Calculated properties

Ca4Pt3 (space group R-3m), (10-11) surface, 12.4 Å film | r²SCAN | calculated band gap: 0.00 eV
Ta$_{2}$SrBaO$_{7}$ (space group No. 71), F-for-O substitution (site 4 of 5), 1 out of 28 | HSE (remark: doubtful) | total spin magnetic moment of the cell: 0.000 Bohr magnetons | highest spin moment of any atom: 0.000 Bohr magnetons
ZrGeO4 (space group C2/c), Bi substituting for Ge, 1 in 4 | DFT-LDA (remark: doubtful: it includes the strain energy of another functional's geometry) | energy of substitution: 3.79 eV
Rh$_{3}$Ti$_{4}$ (space group No. 148), neutral Rh vacancy, supercell size: 28 atoms, chemical potential limit: Rh-rich | optB88-vdW (remark: doubtful: it includes the strain energy of another functional's geometry) | formation energy: 2.16 eV
Fe$_{3}$Zr$_{2}$Ge (space group No. 194), Al-for-Ge substitution, 1 out of 6 | r²SCAN | density of states N(E) averaged over approximately E$_{F}$ ± 0.4 eV: 0.511 states/eV per atom | DOS spin polarization near E$_{F}$: -6.36 % | total spin magnetic moment of the cell: 26.99 Bohr magnetons | highest spin moment of any atom: 2.349 Bohr magnetons
Zn$_{4}$Ca$_{3}$ (space group No. 71), (010) surface, 4.4 Å thick layer | GGA-PBEsol | density of states N(E) averaged over approximately E$_{F}$ ± 0.2 eV: 0.724 states/eV per atom
L21 GaRu$_{2}$V, Mn-for-Ru substitution, 1 out of 16 | GGA-PBEsol | density of states N(E) averaged over approximately E$_{F}$ ± 0.4 eV: 0.386 states/eV per atom
Sc$_{2}$Se (space group No. 62) | r²SCAN | volume per atom: 20.5 Å³ per atom
YIrO5 (space group C2/c), F substituting for O (site 1 of 3), 1 in 20 | GGA-PBEsol | density of states N(E) averaged over approximately E$_{F}$ ± 0.4 eV: 0.603 states/eV per atom
CuGaCr4S8 (space group F-43m) | r2SCAN+rVV10 (remark: not the ground state) | highest spin moment of any atom: 2.884 Bohr magnetons; vs observed: ordered moment 2.47 μB (for Cr, 2 K, powder neutron diffraction)
Sc$_{2}$Ca$_{2}$Sb$_{2}$P (space group No. 139), (100) surface, 4.8 Å thick layer | r²SCAN | surface energy γ: 0.63 J/m2
LaZrNi2Ge2 (space group P-3m1), neutral Ni-on-La antisite, 24-atom cell, from the pure elements | AM05 (remark: doubtful: it includes the strain energy of another functional's geometry) | formation energy: 4.24 eV
CdHg2SeTe2 (space group Cmc21), (100) surface, 13.5 Å film | DFT-LDA | VBM depth below vacuum: 5.37 eV
SrBaSi (space group No. 216), (110) surface, 13.6 Å thick layer | r²SCAN | VBM depth below vacuum: 2.63 eV
CuAl2-type In$_{2}$Ag, Na-for-In substitution, 1 out of 16 | HSE | density of states N(E) averaged over approximately E$_{F}$ ± 0.4 eV: 0.341 states/eV per atom
wurtz-stannite Cu$_{2}$MgSiS$_{4}$, Rh-for-Cu substitution, 1 out of 8 | HSE | calculated HOMO-LUMO energy gap ΔE$_{HL}$: 2.008 eV | total spin magnetic moment of the cell: 2 Bohr magnetons | highest spin moment of any atom: 1.347 Bohr magnetons